Formula; Symmetry; Case; Theory; Remark; Result; experiment
Co2Ga3Mn; P4/mmm; -3.6% biaxial strain in the (110) plane; DFT-HSE06; doubtful: the cell isn't fully relaxed; calculated VBM–CBM gap 0.0 eV; -
CuInNi2; I4/mmm; -; SevenNet-0 (machine-learned potential); -; lowest ω_opt(Γ) (< 0 if imaginary) 127.8 cm^-1; -
TiNbFe; Imma; -; DFT-PBEsol; -; "N(E) within ~0.2 eV of EF 0.946 states/eV per atom; G_VRH 64.26 GPa; polycrystalline Young's modulus (Hill) 172.7 GPa; Voigt-Reuss-Hill Poisson ratio ν_VRH 0.344; polycrystalline longitudinal sound velocity 6.087 km/s; polycrystalline transverse sound velocity 2.971 km/s"; -
Ca3WO6; C2/m; -; QSGW; -; calculated VBM–CBM gap 6.0 eV; Ca3WO6 (P21/c): band gap 3.6 eV (powder, diffuse reflectance)
MgCd2Se3; Cmc21; +2% biaxial strain in the (001) plane, other dimensions held; MGGAC; -; calculated VBM–CBM gap 2.4 eV; -
INTi; P4/nmm; -; vdW-DF2; -; V/N 22 A^3/atom; INTi (Pmmn): volume 20.68 Å³/atom (diffraction)
NiSi2; Fm-3m; -1% biaxial strain in the (001) plane; DFT-PBEsol; doubtful: the differences between the cells may be largely numerical noise or rounding; "Drude plasma energy ħω_p averaged over directions 5.607 eV; ωp (basal plane) 5.535 eV; Drude plasma energy ħω_p along the c axis 5.747 eV; bulk resistivity × MFP, directional mean 12.59 10⁻¹⁶ Ω m²; basal-plane ρλ 12.90 10⁻¹⁶ Ω m²; ρλ along the c-axis 12.00 10⁻¹⁶ Ω m²"; "unstrained NiSi2 (Fm-3m): plasma energy 4.6 eV (Drude fit to optical constants); unstrained NiSi2 (Fm-3m): plasma energy 4.6 eV"
Mg6Ir2Rh; P-3m1; -; DFT-PBEsol; -; incompressibility 95 GPa; -
Si6Ti2W; C222; on the lattice of WMo2Si6; PBEsol+DMFT; -; "largest screened d-shell local moment in the paramagnetic phase 0.069 Bohr magnetons; largest instantaneous d-shell magnetic moment 1.641 Bohr magnetons; QP mass enhancement 1.069"; -
SrCaCl2; R-3m; -; DFT-PBEsol; -; "N(E) within ~0.2 eV of EF 0.415 states/eV per atom; average band velocity magnitude at EF 2.627 10⁵ m/s; G_VRH 7.30 GPa; polycrystalline Young's modulus (Hill) 20.00 GPa; elastic constant C11 35.03 GPa; elastic constant C12 16.15 GPa"; -
O6PScSr2; Fm-3m; -; MACE-MPA-0 (machine-learned potential); -; V/N 11 A^3/atom; -
Cs4PbSb4Sn3; P3m1; -; GW (G0W0@r²SCAN); -; calculated minimum vertical band gap 0.519 eV; -
AlGa3N4; Pmm2; -; GFN1-xTB (tight binding); -; lowest ω_opt(Γ) (< 0 if imaginary) 101.9 cm^-1; -
BeCd2MgSe2Te2; Cmm2; -; r²SCAN+D3(BJ); -; "hole effective mass (harmonic mean over directions) 0.361 m0; energy relative to the composition-weighted average of BeMgCd2Te4 and BeMgCd2Se4 in their P-42m forms 20.27 meV atom⁻¹"; -
F2O6P2Te; P-3; -0.5% biaxial strain in the (0001) plane; r²SCAN+D3(BJ); -; calculated VBM–CBM gap 4.3 eV; -
F2Mn2OSr2Te2; I4/mmm; -0.5% uniaxial strain along [110]; r²SCAN+rVV10; -; V/N 20 A^3/atom; -
In2Mg6Sr; P4/mmm; -; DFT-r2SCAN; -; V/N 26 A^3/atom; -
cubic TeZn; -; +4.5% shear strain between [110] and [001]; DFT-PBEsol; doubtful; "orientationally averaged electronic relative permittivity εr,∞ 9.163; direction-averaged n(0) 3.027"; "unstrained TeZn (F-43m): refractive index 2.7 (n_infinity, electronic long-wavelength limit); unstrained TeZn (sphalerite, F-43m): electronic permittivity 7.28"
Nb4Ti3Mo2; P-3m1; -; DFT (LDA); -; N(E) within ~0.2 eV of EF 1.483 states/eV per atom; -
CaCdCu4O6; Pmm2; -; DFT-PBEsol; doubtful; average distance from each atom to its closest neighbor 1.925 Å; -
Cu2GeO4; C2/c; -1.2% uniaxial strain along [100]; DFT-r2SCAN; -; calculated VBM–CBM gap 0.9 eV; -
L12 HfPt3; Pm-3m; -; SevenNet-0 (machine-learned potential); -; lowest ω_opt(Γ) (< 0 if imaginary) 50.04 cm^-1; -
Cu2MgSiTe4; I-42m; -; PBE0; -; V/N 28 A^3/atom; -
LiNPb; P6_3mc; -; DFT-PBEsol; without LO-TO splitting; highest optical phonon frequency at Γ 488 cm^-1; -